Computed values

La$_{8}$Ge$_{5}$Te in I$\bar{4}$, No. 82 was studied in r²SCAN (remark: the magnetic order is undecided), where its largest atomic moment equals 0.09 μB, its magnetisation equals 0.04 T, its size of the spin polarisation at Fermi level equals 31 % and its lead of parallel spins over the best other order equals 1 meV per magnetic atom. Within r²SCAN, YNiOs in Imma (remark: the magnetic order is undecided) is found to have a largest atomic moment of 0.20 μB, a magnetisation of 0.05 T, a size of the spin polarisation at Fermi level of 14 % and a lead of parallel spins over the best other order of 1 meV per magnetic atom. Within r²SCAN, nickel indium telluride (Ni$_{6}$InTe$_{2}$) in I4mm, No. 107 (remark: the magnetic order is undecided) is found to have a largest atomic moment of 0.26 μB, a magnetisation of 0.00 T, a size of the spin polarisation at Fermi level of 0.00 % and a lead of parallel spins over the best other order of 0.0 meV per magnetic atom. Within r²SCAN, Hf$_{2}$NiGa$_{3}$ intermetallic in R$\bar{3}$m, No. 166 is found to have a largest atomic moment of 0.47 μB, a magnetisation of 0.00 T, a size of the spin polarisation at Fermi level of 0.00 % and a lead of parallel spins over the best other order of -9 meV per magnetic atom. Fe$_{7}$Al intermetallic in I4/mmm, No. 139 was studied in r²SCAN, where its largest atomic moment equals 2.70 μB, its magnetisation equals 2.16 T, its size of the spin polarisation at Fermi level equals 27 % and its lead of parallel spins over the best other order equals 89 meV per magnetic atom. Within r²SCAN, cubic perovskite SrCoO$_{3}$ is found to have a largest atomic moment of 2.28 μB, a magnetisation of 0.64 T, a size of the spin polarisation at Fermi level of 62 % and a lead of parallel spins over the best other order of 35 meV per magnetic atom. When it is measured, the ordered moment is 2.5 μB (cubic perovskite, single crystal, for Co, high-pressure synthesis) and the net moment is 0.5 μB/atom (on a bulk sample). Within r²SCAN, hexagonal Mn3Ge in P63/mmc is found to have a largest atomic moment of 3.67 μB, a magnetisation of 0.563 T, a size of the spin polarisation at Fermi level of 27 % and a lead of parallel spins over the best other order of -88 meV per magnetic atom. In experiments on it, the ordered moment is 2.2 μB (hexagonal, breathing kagome, for Mn, 10 K, polarized neutron diffraction). In experiments on Mn3Ge (D0_22, I4/mmm), the saturation magnetisation is 0.09 T (298 K). Within r²SCAN, TaNi in R-3m (remark: the magnetic order is undecided) is found to have a largest atomic moment of 0.54 μB, a magnetisation of 0.11 T, a size of the spin polarisation at Fermi level of 3 % and a lead of parallel spins over the best other order of 0.0 meV per magnetic atom. europium gold silicide (EuAu$_{4}$Si$_{2}$) in Cmmm, No. 65 was studied in r²SCAN, where its largest atomic moment equals 6.75 μB, its magnetisation equals 0.00 T, its size of the spin polarisation at Fermi level equals 0.00 % and its lead of parallel spins over the best other order equals -6 meV per magnetic atom. nickel telluride (Ni$_{3}$Te$_{2}$) in P2$_{1}$/m, No. 11 was studied in r2SCAN+rVV10, where its largest atomic moment equals 0.16 μB, its magnetisation equals 0.04 T and its size of the spin polarisation at Fermi level equals 24 %. Within r²SCAN, scandium iron carbide (Sc$_{3}$FeC$_{4}$) in Immm, No. 71 is found to have a largest atomic moment of 2.26 μB, a magnetisation of 0.06 T, a size of the spin polarisation at Fermi level of 4 % and a lead of parallel spins over the best other order of -42 meV per magnetic atom. zinc scandium nitride (ZnSc$_{3}$N$_{2}$) in P6$_{3}$/mmc, No. 194 was studied in r²SCAN, where its largest atomic moment equals 0.03 μB, its magnetisation equals 0.02 T and its size of the spin polarisation at Fermi level equals 27 %. iron cobalt germanide (FeCo$_{2}$Ge$_{3}$) in Cmmm, No. 65 was studied in r²SCAN, where its largest atomic moment equals 2.59 μB, its magnetisation equals 0.00 T, its size of the spin polarisation at Fermi level equals 0.00 % and its lead of parallel spins over the best other order equals -16 meV per magnetic atom. Within r2SCAN+rVV10, CoBe$_{3}$ intermetallic in I4/mmm, No. 139 is found to have a largest atomic moment of 1.07 μB, a magnetisation of 0.35 T, a size of the spin polarisation at Fermi level of 99 % and a lead of parallel spins over the best other order of 13 meV per magnetic atom. Within r²SCAN, strontium nickel niobium oxide (Sr$_{2}$NiNbO$_{6}$) in I4/m, No. 87 (remark: the magnetic order is undecided) is found to have a largest atomic moment of 0.92 μB, a magnetisation of 0.00 T, a size of the spin polarisation at Fermi level of 0.00 % and a lead of parallel spins over the best other order of -1 meV per magnetic atom. V$_{3}$Sn intermetallic in Cmcm, No. 63 was studied in r²SCAN, where its largest atomic moment equals 1.34 μB, its magnetisation equals 0.10 T, its size of the spin polarisation at Fermi level equals 24 % and its lead of parallel spins over the best other order equals -41 meV per magnetic atom. strontium nickel phosphide (SrNi$_{5}$P$_{2}$) in Immm, No. 71 was studied in r²SCAN (remark: the magnetic order is undecided), where its largest atomic moment equals 0.13 μB, its magnetisation equals 0.05 T, its size of the spin polarisation at Fermi level equals 13 % and its lead of parallel spins over the best other order equals 0.0 meV per magnetic atom. Within r2SCAN+rVV10, MAB phase Mn2AlB2 in Cmmm is found to have a largest atomic moment of 2.33 μB, a magnetisation of 0.00 T, a size of the spin polarisation at Fermi level of 0.00 % and a lead of parallel spins over the best other order of -112 meV per magnetic atom. In experiments on it, the ordered moment is 0.71 μB (for Mn, 1.6 K, neutron powder diffraction). hafnium manganese germanide (HfMnGe) in Pnma, No. 62 was studied in r²SCAN, where its largest atomic moment equals 3.31 μB, its magnetisation equals 0.00 T, its size of the spin polarisation at Fermi level equals 0.00 % and its lead of parallel spins over the best other order equals -34 meV per magnetic atom. Within r²SCAN, Np2Ru3Si in R-3m is found to have a largest atomic moment of 3.35 μB, a magnetisation of 0.71 T, a size of the spin polarisation at Fermi level of 52 % and a lead of parallel spins over the best other order of 88 meV per magnetic atom. Within r²SCAN, lanthanum silicide (LaSi) in Cmcm, No. 63 (remark: the magnetic order is undecided) is found to have a largest atomic moment of 0.07 μB, a magnetisation of 0.03 T and a size of the spin polarisation at Fermi level of 19 %. Ti$_{2}$Ni$_{3}$Zn intermetallic in P$\bar{3}$m1, No. 164 was studied in r²SCAN (remark: the magnetic order is undecided), where its largest atomic moment equals 0.17 μB, its magnetisation equals 0.00 T, its size of the spin polarisation at Fermi level equals 0.00 % and its lead of parallel spins over the best other order equals 0.0 meV per magnetic atom. L12 Fe3Ga in Pm-3m was studied in r²SCAN, where its largest atomic moment equals 2.60 μB, its magnetisation equals 1.75 T, its size of the spin polarisation at Fermi level equals 48 % and its lead of parallel spins over the best other order equals 155 meV per magnetic atom. When Fe3Ga (Fm-3m) is measured, the ordered moment is 2.5 μB (for Fe). Within r²SCAN, Fe$_{2}$Co$_{3}$ intermetallic in I4/mmm, No. 139 is found to have a largest atomic moment of 3.03 μB, a magnetisation of 2.34 T, a size of the spin polarisation at Fermi level of 38 % and a lead of parallel spins over the best other order of 137 meV per magnetic atom. Within r²SCAN, Fe$_{8}$Co$_{2}$Ga intermetallic in C2/m, No. 12 is found to have a largest atomic moment of 2.84 μB, a magnetisation of 2.243 T, a size of the spin polarisation at Fermi level of 32 % and a lead of parallel spins over the best other order of 78 meV per magnetic atom. Within r2SCAN+rVV10, magnesium nickel oxide (MgNi$_{2}$O$_{3}$) in Immm, No. 71 is found to have a largest atomic moment of 1.59 μB, a magnetisation of 0.00 T and a lead of parallel spins over the best other order of -124 meV per magnetic atom. cerium antimonide (CeSb) in Fm$\bar{3}$m, No. 225 was studied in r²SCAN (remark: the magnetic order is undecided), where its largest atomic moment equals 1.04 μB, its magnetisation equals 0.00 T, its size of the spin polarisation at Fermi level equals 0.00 % and its lead of parallel spins over the best other order equals -3 meV per magnetic atom. When it is measured, the ordered moment is 2.06 μB (for Ce) and the saturation moment per atom is 1 μB (field-aligned paramagnetic phase above the 1/3 plateau, single crystal, SQUID magnetometry). barium iridium oxide (Ba$_{2}$Ir$_{3}$O$_{9}$) in I23, No. 197 was studied in r²SCAN, where its largest atomic moment equals 0.34 μB, its magnetisation equals 0.00 T, its size of the spin polarisation at Fermi level equals 0.00 % and its lead of parallel spins over the best other order equals -10 meV per magnetic atom. Within r²SCAN, NbMn2Ni9 in P4/mmm (remark: the magnetic order is undecided) is found to have a largest atomic moment of 3.67 μB, a magnetisation of 0.951 T, a size of the spin polarisation at Fermi level of 18 % and a lead of parallel spins over the best other order of 0.0 meV per magnetic atom. lanthanum indium oxide (La$_{9}$In$_{3}$O$_{2}$) in P$\bar{3}$m1, No. 164 was studied in r²SCAN, where its largest atomic moment equals 0.14 μB, its magnetisation equals 0.00 T, its size of the spin polarisation at Fermi level equals 0.00 % and its lead of parallel spins over the best other order equals -24 meV per magnetic atom. FeNi4Zn3 in P4/mmm was studied in r²SCAN (remark: the magnetic order is undecided), where its largest atomic moment equals 3.13 μB, its magnetisation equals 0.00 T, its size of the spin polarisation at Fermi level equals 0.00 % and its lead of parallel spins over the best other order equals -2 meV per magnetic atom. Within r²SCAN, Mn6GeSi in P4/mmm is found to have a largest atomic moment of 3.55 μB, a magnetisation of 0.263 T, a size of the spin polarisation at Fermi level of 70 % and a lead of parallel spins over the best other order of -193 meV per magnetic atom.